Calculated properties

According to DFT-PBEsol, a neutral C interstitial in Cu2FeSnSe4 (space group I-42m) (32-atom cell, from the pure elements) has an E_f of 3.15 eV.

At the r2SCAN+D3(BJ) level, In4Se3S (space group Cm) shows an average volume per atom of 28.8 Å³ per atom.

At the DFT-PBEsol level, CsH2AsO4 (cesium dihydrogen arsenate) (space group P2_1/m) shows a calculated VBM–CBM gap of 3.75 eV.

According to DFT-PBEsol, a neutral single vacancy in beta-tin silicon (32-atom cell) has an electronic density of states near the Fermi level (within about 0.4 eV) of 0.368 states/eV per atom.

At the PBE+D3(BJ) level, a 2D sheet of GeSSe (space group P3m1) (2 layers) shows a cleavage energy Ecl of 0.38 J m⁻².

At the DFT (LDA) level, the (11-20) surface of PtCoO2 (space group R-3m) (7.0 Å film) shows a calculated VBM–CBM gap of 0.00 eV. In experiments on bulk PtCoO2 (delafossite 3R, R-3m), the band gap is 0 eV (metallic, no gap).

At the HSEsol level, the (110) face of ordered Rb0.5K0.5Cl (space group P4/mmm) (9.4 Å film) shows a calculated minimum direct band gap of 6.107 eV.

According to DFT-PBE, a neutral germanium monovacancy (site 3 of 6) in ordered Ge0.75Si0.25 (space group P3m1) (32-atom cell, Si-rich) has an E_f of 2.18 eV.

At the DFT-PBEsol level, the (0001) face of α-quartz silica (5.5 Å film) shows an average distance from each atom to its closest neighbor of 1.576 Å, a separation of the film's two opposite outermost atomic planes of 4.482 Å and a smallest interatomic separation of 1.521 Å.

According to DFT-PBEsol, the (10-11) face of Sn4As3 (space group R-3m) (7.0 Å film) has an E_surf of 0.58 J m⁻².

According to DFT-PBEsol, SnPb3Se2S2 (space group Pmm2) has a crystal density of 7.473 g cm⁻³, an average distance from each atom to its closest neighbor of 2.871 Å, a unit cell dimension a of 4.216 Å, a b of 8.435 Å, a cell parameter along the c axis of 6.013 Å and a mean nearest-neighbour (NN) distance of lead for a coordination number of 6 of 2.999 Å.

According to DFT-PBE, AuCuSn2 (space group P-3m1) (remark: without LO-TO splitting) has a highest Γ-point phonon frequency of 192 cm-1.